Task: estimate the r2SCANh result for chalcopyrite AgGaS2.
Answer: volume per atom 21.5 A^3/atom
In the lab, it shows a volume of 21.15 Å³/atom (diffraction).

Q: What does BEEF-vdW give for CdI2-type HfTe2?
A: The volume per atom is 32.4 A^3/atom.

Task: estimate the HSE06+D3 result for magnetite (Fe3O4) [Fd-3m] (remark: D3 may have made this false).
Answer: volume per atom 10.5 A^3/atom
Experimentally, Fe3O4 (Fd-3m) has a volume of 10.53 Å³/atom (8 K, diffraction).

Q: What does HSE06 give for RhSn2 [No. 140]?
A: The volume per atom is 19.4 A^3/atom.
In the lab, it shows a volume of 19.25 Å³/atom (diffraction).

Task: estimate the r2SCANh result for ThOSe [No. 129].
Answer: volume per atom 19.1 A^3/atom
When it is measured, the volume is 19.10 Å³/atom (diffraction).

Task: estimate the HSE06+D3 result for Cs2Ba3(P2O7)2 [No. 19].
Answer: volume per atom 17.2 A^3/atom
Measurements on it find a volume of 17.60 Å³/atom (296 K, diffraction).

Q: What does PBE give for InAlP2 [I-42d]?
A: The volume per atom is 23.4 A^3/atom.

Task: estimate the LAK result for YAu2 [No. 139].
Answer: volume per atom 22.4 A^3/atom

Task: estimate the SCAN result for D022 TaPd3 [I4/mmm].
Answer: volume per atom 14.9 A^3/atom
Experiment gives it a volume of 15.01 Å³/atom (diffraction).

Task: estimate the r2SCAN+D4 result for monoclinic Cu6Sn5.
Answer: volume per atom 17.4 A^3/atom
Measurements on it find a volume of 17.78 Å³/atom (diffraction).

Task: estimate the vdW-DF3-opt2 result for rock-salt TiC.
Answer: volume per atom 10.0 A^3/atom
In experiments on it, the volume is 10.13 Å³/atom (diffraction).

Task: estimate the PBE result for C15 GdRh2.
Answer: volume per atom 18.1 A^3/atom

Q: What does BLYP give for ReB4 [No. 194]?
A: The volume per atom is 8.3 A^3/atom.

Q: What does r2SCAN0 give for cubic elpasolite Cs2KMnF6?
A: The volume per atom is 18.2 A^3/atom.

Q: What does AM05 give for RbTbSe2 [No. 166]?
A: The volume per atom is 30.3 A^3/atom.
In experiments on RbTbSe2 (R-3m), the volume is 30.37 Å³/atom (153 K, diffraction).

Q: What does r2SCAN+D3 give for SrMgF4 [P21]?
A: The volume per atom is 13.0 A^3/atom.
Measurements on it find a volume of 13.31 Å³/atom (298 K, diffraction).